Simulation summary

* GeInSbTe4, sheet: MACE-MPA-0 (machine-learned potential) enthalpy of formation -0.18 eV/atom
* SnGe [R-3m, rhombohedral], +1% biaxial strain in the (0001) plane: DFT-r2SCAN electronic density of states near the Fermi level (within about 0.2 eV) 0.146 states/eV per atom, strain energy E_s 1.604 meV/atom, mean in-plane normal stress in the tension-positive convention 0.996 GPa
* CuAlNBr [I212121, orthorhombic]: DFT-PBEsol (remark: doubtful: the gap is so narrow that the bands may be inverted) effective mass of electrons 0.27 m_0
* HfSiC2 [P63mc]: DFT-PBEsol bulk modulus B_0 172 GPa
* Mn [Fmmm, orthorhombic]: LAK net magnetic moment μ 0.00 Bohr magnetons per atom
* Mg2CoV2O8 [Cmce, orthorhombic]: DFT-r2SCAN calculated gap between occupied and unoccupied bands at the sampled k-points (may overestimate the band gap, reported as 0 below 0.1 eV) 1.14 eV
* V2S5 [Cmmm, orthorhombic]: DFT-PBE theoretical density 2.830 g/cc, avg. NN distance r_NN 2.270 Å, a-axis lattice constant 4.618 Å, lattice parameter b 14.76 Å, cell length c 4.513 Å, mean S-site bond distance (CN = 2) 2.293 Å; vs experimental value: V2S5 (phase not stated): density = 3 g/cm³ (288 to 298 K)
* cubic double perovskite Sr2CrReO6, -1.5% biaxial strain in the (111) plane: DFT-PBE (remark: doubtful) a-axis lattice constant 7.826 Å, theoretical density 7.064 g/cc, avg. NN distance r_NN 2.109 Å, minimum first-shell distance around O 1.949 Å, longest O–neighbour distance in the first coordination sphere 1.964 Å, strain along the (111) plane normal 1.268 %; vs experimental value: unstrained Sr2CrReO6 (Fm-3m): a = 7.815 Å (powder, X-ray diffraction)
* HfSiO4 [I41md, tetragonal]: DFT-PBEsol V/N 10.1 Å³ per atom; vs experimental value: HfSiO4 (I41/amd): volume = 10.73 Å³/atom (diffraction)
* GaHg [P213, cubic], +2% uniaxial strain along [001]: DFT-PBE electronic density of states near the Fermi level (within about 0.2 eV) 0.425 states/eV per atom, axial stress under uniaxial loading (tensile positive) -0.159 GPa
* ReSSe [R3m, rhombohedral]: DFT (LDA) V/N 17.9 Å³ per atom
* SiGe [Pmm2, orthorhombic]: PET-MAD-S 1.6 (machine-learned potential) V/N 21.4 Å³ per atom
* Zn5S3Se2 [Cm, monoclinic], +3% uniaxial strain along [001]: DFT-PBE effective mass of electrons 0.13 m_0
* In2AlP2As [Imm2, orthorhombic], on the lattice of In2GaP2As: rSCAN calculated minimum direct energy gap 1.455 eV
* TiSi3O8 [Cmmm], -2.4% biaxial strain in the (100) plane: PW91 effective mass of electrons 1.73 m_0
* Fe3CoPt4Ni4 [Pmm2]: EAM (force field) V/N 12.0 Å³ per atom